| Compound | Space group | Case | experiment | Functional | Remark | Conduction band minimum below the vacuum level [eV] |
|---|---|---|---|---|---|---|
| GaAlN2 | P3m1 | (11-20) facet, 6.3 Å film | - | PBE+D4 | - | 3.54 |
| Ge2Si3 | C2/m | (100) facet, 11.4 Å film, hydrogen-capped | - | HSE06@PBE | - | 3.31 |
| BiSbS3 | R3m | ultrathin sheet, 1 layer | - | HSE06@PBE | doubtful | 5.04 |
| PbI2 | P63mc | ultrathin sheet, 3 layers | - | RPBE+D3 | - | 3.38 |
| CdSnO3 | C2/m | (100) facet, 17.4 Å film | - | HSE06@PBE | - | 6.07 |
| 3R-AgInO2 | - | (11-20) facet, 9.9 Å film | - | DFT-PBEsol | - | 4.68 |
| NaAuTe | P63/mmc | (11-20) facet, 7.1 Å film | - | HSEsol | - | 3.44 |
| ZnO | - | (11-20) facet, 6.6 Å film | electron affinity 4.38 eV ((11-20) face) | HSE06@PBE | - | 4.54 |
| Pb2SeTe | R-3m | (11-20) surface, 4.4 Å film | - | DFT-PBEsol | - | 3.52 |
| CsNC | Amm2 | (010) facet, 11.5 Å film | - | DFT (LDA) | - | 1.70 |
| InGaSe2 | P-3m1 | sheet, 4 layers | - | HSE06@PBE | - | 4.47 |
| KBiS2 | - | slab model of the (11-20) surface, about 10 Å thick | - | DFT (LDA) | - | 3.47 |
| InGaSb2 | P3m1 | (11-20) facet, 8.9 Å film | - | DFT-PBE | - | 3.80 |
| Cd3SSeTe | P3m1 | (11-20) facet, 8.8 Å film | - | DFT-HSE06 | - | 3.98 |
| diamond cubic Si | Fd-3m | (001) surface, 13.7 Å film, hydrogen-capped | - | WC | - | 3.97 |
| GaP | - | (110) facet, 3.9 Å film | electron affinity 3.45 eV (single crystal, (110) face, cleaved surface, approximate preliminary value, photoemission) | HSE06@PBE | - | 3.44 |
| Sc2Se2Te | R-3m | sheet, 2 layers | - | rev-vdW-DF2 | - | 4.79 |
| MgAl2N2 | R-3m | (11-20) surface, 4.5 Å film | - | DFT-HSE06 | - | 3.21 |
| Sb4S3Te3 | - | neutral Te vacancy (V_Te) (site 2 of 3) in a sheet, 20-atom cell | - | DFT-PBE | doubtful | 4.34 |
| InCl | Cmcm | (001) facet, 11.2 Å film | - | DFT-PBE | - | 3.28 |
| zinc-blende AlP | F-43m | (110) facet, 9.7 Å film | - | PBE+D3 | - | 4.67 |
| α-GeSe | Pnma | sheet, 1 layer | GeSe (Pnma): electron affinity 4.27 eV (ionisation energy less the band gap) | optB86b-vdW | - | 3.48 |
| HfS2 | I-42d | (110) surface, 5.8 Å film | - | DFT-r2SCAN | doubtful: the cells may differ in a second way, such as a distortion that only some of them made, so their differences needn't come from the stated change | 4.59 |
| SnSiO4 | I-4 | (100) surface, 13.1 Å film | - | DFT (LDA) | - | 6.23 |